DFT (PBEsol) predicts that TiRuCN [P4/mmm] has a density of 7.526 g/cm³, a mean distance to the nearest neighbour of 2.063 Å, a lattice constant a of 3.059 Å, a lattice constant c of 4.126 Å and a mean distance from the Ru site to its 6 nearest neighbours of 2.130 Å. DFT (PBEsol) predicts that VCoSi [F-43m] has a bulk modulus of 209 GPa. DFT (PBE) gives NaCl-type CaTe a hole mass (harmonic mean over directions) of 0.322 m_e. PBE+D3(BJ) gives Na2O [Fm-3m] an electron effective mass of 0.33 electron masses. r2SCAN meta-GGA predicts that AlNi [P-6m2] (at the lattice parameters of TiAl) has a resistivity times mean free path, ρλ (mean over directions) of 11.76 10⁻¹⁶ Ω m², a resistivity times mean free path, ρλ (in the basal plane) of 14.34 10⁻¹⁶ Ω m² and a resistivity times mean free path, ρλ (along c) of 8.639 10⁻¹⁶ Ω m². DFT (PBEsol) predicts that SnSiO4 [I41/amd] has a density of 5.451 g/cm³, a mean distance to the nearest neighbour of 1.713 Å and a lattice constant c of 6.088 Å. PET-OMat-S (machine-learned potential) gives AlB2-type ZrB2 [P6/mmm] (biaxially strained by -0.8% in the (11-20) plane) (remark: without LO-TO splitting) a highest zone-center phonon of 771 cm⁻¹. DFT (PBEsol) predicts that La2Te2S [P-3m1] has a lowest optical phonon at the zone centre (negative if imaginary) of 41.75 cm⁻¹. DFT (PBEsol) predicts that CsO [P63/mmc] has a bulk modulus of 26 GPa. TPSS predicts that CuPt-ordered InAlP2 [R3m] has a hole mass (harmonic mean over directions) of 0.264 m_e. DFT (PBE) gives Mo2TaNb [Fm-3m] (at the lattice parameters of NbWMo2) a density of states within about 0.2 eV of the Fermi level of 0.585 states/eV per atom and a mean Fermi velocity of 8.088 10⁵ m/s. DFT (PBEsol) predicts that Mg3ZnO4 [Pm-3m] (-1% biaxial strain in the (001) plane) has a volume of 9.3 Å³ per atom. DFT (PBEsol) predicts that luzonite Ga3AlAs4 [P-43m] has a lattice constant a of 5.667 Å, a density of 4.889 g/cm³ and a mean distance to the nearest neighbour of 2.454 Å. DFT-LDA predicts that CsCl-type CdSr (+1.12% [001]/[110] shear strain) has a theoretical band gap of 0.00 eV. Measurements on unstrained Sc (P63/mmc) find a resistivity of 70.9 μΩ cm (in the basal plane, 295 K, handbook value). Measurements on unstrained Sc (hcp (α), P63/mmc) find a resistivity of 28.69 μΩ cm (single crystal, along c, 298 K). r2SCAN meta-GGA predicts that hcp Sc (uniaxially strained by -1.5% along [0001]) has a resistivity from phonons at 300 K (in the basal plane) of 75.50 μΩ cm, a resistivity from phonons at 300 K (along c) of 31.34 μΩ cm, an electron-phonon coupling constant λ of 0.593 and an electrons' mean free path at 300 K of 2.048 nm. HSE06 hybrid DFT gives brucite MgH2O2 [P-3m1] (+1% uniaxial strain along [11-20]) a theoretical smallest direct gap of 6.357 eV.